DFT results

hybrid DFT (HSE06) gives AlTa2C (space group #160) a density of states within about 0.2 eV of the Fermi level of 0.286 states/eV per atom and a mean Fermi velocity of 6.590 10⁵ m/s.

LDA (VWN) gives PbSr3S4 (space group #221) (remark: doubtful: it includes the strain energy of another functional's geometry) an energy of mixing from PbS and SrS in the Fm-3m structure of -11.62 meV/atom.

DFT (PBEsol) gives Al2Mo2Ti (space group #127) a volume of 15.2 Å³/atom.

TASK predicts that SrBaSSe (space group R3m) has a computed band gap of 3.60 eV.

PET-MAD-S 1.6+D3(BJ) (machine-learned potential) gives K2MgH3F (space group Immm) a lowest optical phonon at the zone centre (negative if imaginary) of 122.3 cm⁻¹.

DFT (PBEsol) gives NaRbTeBr4Cl2 (space group #5) a mean electronic relative permittivity of 3.252 and a long-wavelength refractive index (mean over directions) of 1.804.

EAM (force field) predicts that CuAg2Mg (space group #139) (-1.2% isotropic strain within the (110) plane) has a lowest optical phonon at the zone centre (negative if imaginary) of 114.2 cm⁻¹.

TPSS gives Ti3CN2 (space group #8) (remark: doubtful: it includes the strain energy of another functional's geometry) a formation energy of -1.06 eV/atom.

DFT (PBEsol) predicts that NbTa2Mo6 (space group P-31m) has a volume of 16.0 Å³/atom.

hybrid DFT (HSE06) predicts that LuKTe2 (space group #166) has a computed band gap of 2.07 eV.

Measurements on unstrained BiFeO3 (R3c) find a volume of 12.46 Å³/atom (298 K, diffraction). hybrid DFT (HSE06) predicts that rhombohedral BiFeO3 (space group R3c) (+2% biaxial strain in the (10-10) plane) has a volume of 12.9 Å³/atom.

r2SCAN+D3(BJ) gives Pt4S2Se5Te (space group P3m1) (remark: without LO-TO splitting) a highest zone-center phonon of 313 cm-1.

DFT (LDA) predicts that Mn3V (space group #221) has a volume of 10.7 Å³/atom.

DFT (PBEsol) predicts that AlIr3Ti2 (space group #123) (remark: without LO-TO splitting) has a highest zone-center phonon of 368 cm-1.

hybrid DFT (HSE06) predicts that PbSrNa2I6 (space group #146) has a computed smallest direct gap of 4.232 eV.

In the lab, CaBeF4 (I41/amd) shows a refractive index of 1.388 (at 589 nm, least principal value). HSE06+BSE gives CaBeF4 (space group I41/a) a binding energy of the lowest direct exciton of 1.372 eV, an energy of the lowest bright exciton of 9.118 eV and a refractive index at 589 nm with excitons of 1.478.